We ran LDA on W2Ta [Fmmm, No. 69] (+1.5% biaxial strain in the (001) plane) and found that its volume per atom is 16 Å³/atom.
We ran SevenNet-0 (machine-learned potential) on Ta2O5 [Pmmn] (+1.2% biaxial strain in the (001) plane) and found that its volume per atom is 14 Å³/atom. In the lab, unstrained Ta2O5 (Pmmm) shows a volume of 12.73 Å³/atom (diffraction).
We ran HSE06@PBE on cadmium telluride [P6422, No. 181] (remark: doubtful: the step to a band edge, which was taken from another method's bands, may not hold here) and found that its theoretical smallest valence-to-conduction band gap at the same k-point is 0.917 eV. Experiment gives CdTe (zinc blende, F-43m) a band gap of 1.5 eV.
When TaSSe [P-6m2, No. 187] (on the lattice of MoSSe) is calculated with PBE+D3(BJ), the theoretical electronic band gap is 0.0 eV. As measured, unstrained TaSSe (1T, P-3m1) has a band gap of 0 eV (a metal, no gap).
We ran PET-OMat-S+D3(BJ) (machine-learned potential) on indium(I) iodide [Cmcm, No. 63] (+0.8% uniaxial strain along [010]) and found that its energy difference ΔE with respect to the unstrained lattice is 0.216 meV atom⁻¹ and its applied uniaxial stress (σ > 0 for tension) is 0.234 GPa.
We ran GGA-PBE on ordered Ta0.5Nb0.5Ru [I4/mmm, No. 139] (at 2.5 GPa) and found that its a-axis lattice constant is 4.312 angstrom, its c-axis lattice parameter is 6.802 angstrom, its density ρ is 12.50 g/cm³, its average nearest-neighbour interatomic distance is 2.746 angstrom, its shortest Nb–neighbor distance in the first coordination shell is 2.746 angstrom and its longest Nb–X distance (X = first-shell neighbor) is 3.401 angstrom.
When aluminum monoxycarbide [P-6m2, No. 187] is calculated with LDA (remark: doubtful: it includes the strain energy of another functional's geometry), the formation energy is -1.3 eV atom⁻¹.
When CsMgBr3 [P63/mmc] is calculated with GGA-PBEsol (remark: without LO-TO splitting), the top zone-centre optical mode is 329 cm-1.
When Ta2Nb4C3 [P-3m1] (+1.5% uniaxial strain along [1-100], other dimensions held) is calculated with rev-vdW-DF2 (remark: doubtful), the DOS near EF (about ±0.2 eV) is 0.367 states/eV per atom.
When Ta2LuLaO8 [C2, No. 5] (-3.6% biaxial strain in the (100) plane) is calculated with MACE-MPA-0 (machine-learned potential), the energy difference ΔE with respect to the unstrained lattice is 29.69 meV atom⁻¹ and the direction-averaged in-plane stress σip (positive for tension) is -10.96 GPa.
We ran r²SCAN on LaBiAl2O6 [I-42m] (at 1.5 GPa) and found that its theoretical electronic band gap is 3.1 eV.
When Ir7GeSi [P3m1] is calculated with MACE-MPA-0 (machine-learned potential), the formation energy is 0.0 eV atom⁻¹.
When dhcp aluminum [P63/mmc, No. 194] is calculated with GGA-PBEsol, the volume per atom is 16 Å³/atom. Experiment gives Al (Fm-3m) a volume of 16.60 Å³/atom (diffraction).
When Hf3Sr2BaO9 [Cmmm, No. 65] (on the lattice of BaSr2Ti3O9) is calculated with GGA-PBE, the harmonic average of the effective mass of holes over crystal directions is 1.137 m0.
We ran GGA-PBEsol on ordered In0.5Ga0.25Al0.25Sb [P-4m2, No. 115] (+2.4% biaxial strain in the (001) plane, other dimensions held) (remark: doubtful) and found that its energy difference ΔE with respect to the unstrained lattice is 10.65 meV atom⁻¹.
When InGaO3 [R-3] (+3.38% shear strain between [1-100] and [11-20]) is calculated with GGA-PBEsol, the theoretical electronic band gap is 1.4 eV. Experimentally, unstrained InGaO3 (β-Ga2O3 type, C2/m) has a band gap of 3.3 eV (approximate).
We ran GGA-PBE on AlYN2 [P4/mmm, No. 123] and found that its lowest optical phonon frequency at Γ (imaginary shown as negative) is -312.0 cm-1.
We ran MACE-MPA-0 (machine-learned potential) on KBiZr2O6 [Pmm2] (at 7.5 GPa) and found that its volume per atom is 14 Å³/atom.
We ran GGA-PBE on InCuAu2 [P4/mmm, No. 123] (+2% biaxial strain in the (001) plane) and found that its a-axis lattice constant is 4.304 angstrom, its c-axis lattice parameter is 3.820 angstrom, its density ρ is 13.43 g/cm³, its average nearest-neighbour interatomic distance is 2.877 angstrom, its shortest Cu–neighbor distance in the first coordination shell is 2.877 angstrom and its longest Cu–X distance (X = first-shell neighbor) is 3.044 angstrom.
We ran LDA on ordered GeS0.5Se0.5 [P1, No. 1] and found that its conduction-band effective mass is 0.20 m0.
We ran PET-OMat-S+D3(BJ) (machine-learned potential) on ScHS2 [Cmc21] (+1.5% biaxial strain in the (010) plane) and found that its volume per atom is 19 Å³/atom.
When LaLuO3 [P-3m1] (at 3 GPa) is calculated with PBE0@PBE, the theoretical smallest valence-to-conduction band gap at the same k-point is 6.243 eV. Measurements on LaLuO3 (perovskite, Pnma) at ambient pressure find an optical gap of 5.6 eV.
When Mg2PI [R3m] is calculated with RPBE (remark: doubtful: it includes the strain energy of another functional's geometry), the formation energy is -0.6 eV atom⁻¹.
We ran GGA-PBEsol on ordered Hf0.5Zr0.5GeO4 [I-4, No. 82] (+0.75% biaxial strain in the (100) plane) (remark: doubtful) and found that its conduction-band effective mass is 0.82 m0.